Simulation summary

When AlCu (#194) is calculated with PBEsol, the elastic-constant Debye temperature T_D is 434.5 K. When AuAg2Sb (P3m1) is calculated with SevenNet-0 (machine-learned potential) (remark: doubtful: it relaxed to a cell whose proportions differ from the given one's by over 8%), the second-order elastic constant C11 is 69.21 GPa, the second-order elastic constant C12 is 69.80 GPa, the second-order elastic constant C13 is 72.83 GPa, the second-order elastic constant C33 is 115.2 GPa and the second-order elastic constant C44 is 4.54 GPa. We ran PET-OMAD-S (machine-learned potential) on cubic lithium sulfide ([110], [001] shear strain component = +3%) and found that its strain energy per atom is 1.309 meV atom⁻¹ and its σ_shear is 0.947 GPa. When Y2C (R-3m) (at 6 GPa) is calculated with PBE, the mean density of states in a window of roughly ±0.2 eV centred on E_F is 0.906 states/eV per atom and the Fermi velocity averaged over the Fermi surface is 2.369 10⁵ m/s. When C2VW (#25) is calculated with r2SCAN (remark: without LO-TO splitting), the highest Γ-point phonon frequency is 649 cm^-1. When InN3Sc2 (#139) (+1.2% [001] uniaxial strain) is calculated with PET-OMAD-S (machine-learned potential), the atomic volume is 11.7 Å³/atom. We ran r2SCAN+D3(BJ) on B2NP (#8) ([010] axis strained by +1.5%, remaining dimensions unchanged) and found that its mean nearest-neighbour distance is 1.624 Å, its shortest N–X distance (X in the first shell) is 1.533 Å and its distance from N to its farthest first-shell neighbor is 1.550 Å. When trigonal yttrium oxyfluoride (at 2.5 GPa) is calculated with PBE, the atomic volume is 13.2 Å³/atom. Experiment gives YOF (R-3m) at ambient pressure a volume of 13.10 Å³/atom (diffraction).